cubic perovskite LaAlO3 / DFT (PBE) / volume per atom: 11.1 Å³ per atom; vs experimental value: volume = 11.08 Å³/atom (diffraction)
BaPb3 (Pm-3m) / DFT-LDA / volume per atom: 30.6 Å³ per atom
Ti3V2CN4 (R3m), pressurized to 3 GPa / GFN1-xTB (tight binding) / volume per atom: 8.5 Å³ per atom
β-MoTe2 / r2SCAN+rVV10 / volume per atom: 26.1 Å³ per atom; vs experimental value: MoTe2 (P63/mmc): volume = 24.96 Å³/atom (diffraction)
Fe4PtNi3 (P4/mmm) / EAM (force field) / volume per atom: 11.5 Å³ per atom
tetragonal GeO2 / optB88-vdW / volume per atom: 9.8 Å³ per atom; vs experimental value: volume = 9.21 Å³/atom (diffraction)
ordered Sn0.125Si0.875C (P3m1), +0.8% isotropic strain within the (0001) plane / GFN1-xTB (tight binding) / volume per atom: 11.7 Å³ per atom
LiTiRh2 (Fm-3m) / DFT (PBEsol) / volume per atom: 13.1 Å³ per atom
beta-BiI (C2/m), +0.5% uniaxial strain along [100] / PBE+D3(BJ) / volume per atom: 39.5 Å³ per atom; vs experimental value: unstrained BiI (C2/m): volume = 39.78 Å³/atom (diffraction)
CdHgAsBr (R3m) / DFT (PBE) / volume per atom: 33.2 Å³ per atom
SnPb3Ge4 (P3m1) / PET-MAD-S 1.6 (machine-learned potential) / volume per atom: 31.4 Å³ per atom
Cd2SnGeO6 (R3) / SevenNet-l3i5 (machine-learned potential) / volume per atom: 12.7 Å³ per atom